Computed values

BaCu4TiO(PO4)4 (P4212)
functional: HSE06
size of the largest magnetic moment inside any copper atomic sphere: 0.77 μB
lab value: ordered moment 0.8 μB (for Cu, on each Cu site, at 1.5 K, by neutron diffraction, on a powder)

Cs2CuBr4 (dicesium tetrabromocuprate) (P4/mmm)
functional: HSE06
size of the largest magnetic moment inside any copper atomic sphere: 0.54 μB

CaNiCoF6 (P42nm)
functional: HSE06
size of the largest magnetic moment inside any cobalt atomic sphere: 2.66 μB
size of the largest magnetic moment inside any nickel atomic sphere: 1.76 μB

RbK4Ag3F12 (Im-3)
functional: HSE06
size of the largest magnetic moment inside any silver atomic sphere: 0.41 μB